Simulation summary

formula, space group, measured, functional, C33 [GPa], C44 [GPa], C66 [GPa]
huntite-type YAl₃(BO₃)₄, -, "C33 = 270.9 GPa (295 K, ultrasonic pulse-echo), C44 = 74.9 GPa (295 K, ultrasonic pulse-echo)", BEEF-vdW, 251, 69.0, 90.2
rocksalt RbBr, "Fm-3m, no. 225", "C44 = 3.8 GPa (NaCl type, single crystal, 298 K)", r2SCAN0, 34.8, 4.1, 4.1
Tl₃AsSe₃, "R3m, no. 160", "C33 = 37.2 GPa (acoustic velocity), C44 = 8.15 GPa (acoustic velocity)", HSE06+D3, 40.0, 10.1, 11.8
α-Ti₃SiC₂, -, -, hybrid DFT (HSE06), 397, 170, 155
CeS, Fm-3m, -, optB86b-vdW, 257, 29.0, 29.0
CsCl-type TmCd, Pm-3m, -, revPBE, 74.4, 43.3, 43.3
Sr2Co2O5, Ima2, -, r2SCAN+D3, 197, 51.0, 57.5
ZrSiO₄, "I4₁/amd, no. 141", "C33 = 490 GPa (ultrasonic pulse superposition and phase comparison), C44 = 113.6 GPa (ultrasonic pulse superposition and phase comparison), C66 = 49 GPa (single crystal, 295 K, adiabatic)", MS2, 478, 107, 46.8
Co₃Al₂Si₃O₁₂, "Ia-3d, no. 230", -, r2SCAN+rVV10, 327, 95.1, 95.1
orthorhombic GdFeO₃, -, -, DFT (LDA), 324, 83.4, 113
zircon-type LuPO₄, -, "C33 = 382 GPa (Brillouin scattering), C44 = 84.6 GPa (Brillouin scattering), C66 = 21.7 GPa (Brillouin scattering)", rev-vdW-DF2, 375, 81.7, 22.5
Ta₄AlC₃, "P6₃/mmc, no. 194", -, LAK, 394, 184, 151
chalcopyrite CuAlS₂, -, -, RPBE, 104, 46.9, 46.0
CsCl-type TiCo, -, C44 = 68 GPa (rectangular parallelepiped resonance), DFT (r2SCAN), 277, 91.5, 91.5
rocksalt KBr, -, C44 = 5.05 GPa (adiabatic), r2SCAN+D4, 41.0, 5.3, 5.3
half-Heusler ZrNiSn, "F-43m, no. 216", -, vdW-DF3-opt2, 246, 68.4, 68.4
PbAlO(BO3), Pnma, -, DFT (r2SCAN), 151, 92.2, 61.6
rhombohedral LaAlO₃, "R-3c, no. 167", "C33 = 411 GPa (Brillouin scattering and ultrasound), C44 = 121 GPa (Brillouin scattering and ultrasound), C66 = 93 GPa (Brillouin scattering and ultrasound)", r2SCAN+D3, 418, 127, 111
cubic V₃Si, -, C44 = 81 GPa (A15), vdW-DF3-opt2, 239, 67.6, 67.6
cubic Lu₂O₃, -, -, optB86b-vdW, 236, 78.4, 78.4
H-phase Ti₂AlN, -, -, LAK, 317, 142, 135
Fe₂P, "P-62m, no. 189", -, optB88-vdW, 297, 97.4, 91.1
CaB6, Pm-3m, -, B3LYP, 446, 45.6, 45.6
alpha-La, -, -, SCAN, 46.4, 11.1, 9.8
LiSrAlF₆, "P-31c, no. 163", -, revPBE+D3, 93.1, 41.1, 30.8
rocksalt RbF, "Fm-3m, no. 225", C44 = 9.25 GPa (300 K), r2SCAN0, 66.4, 9.6, 9.6
face-centered tetragonal In, -, "C33 = 45.1 GPa (tetragonal, single crystal), C44 = 6.55 GPa (single crystal, 293 K), C66 = 11.9 GPa (bct, single crystal, 300 K)", SCAN, 45.0, 0.7, 9.3
Mo₂N, "I4₁/amd, no. 141", -, vdW-DF2, 320, 22.6, 128
wurtzite ZnS, -, "C33 = 140.8 GPa, C44 = 28.6 GPa, C66 = 32.4 GPa", AM05, 146, 29.4, 34.4
Eu₃Fe₅O₁₂, "Ia-3d, no. 230", "C44 = 76.2 GPa (garnet, single crystal, 300 K)", r2SCAN+rVV10, 261, 68.6, 68.6
akermanite Ca₂MgSi₂O₇, -, "C33 = 151 GPa (295 K, piezoelectric resonance), C44 = 30 GPa (295 K, piezoelectric resonance), C66 = 54 GPa (295 K, piezoelectric resonance)", vdW-DF3-opt2, 159, 28.2, 60.0
stibnite Sb2S3, Pnma, -, revPBE+D3, 71.7, 40.1, 14.8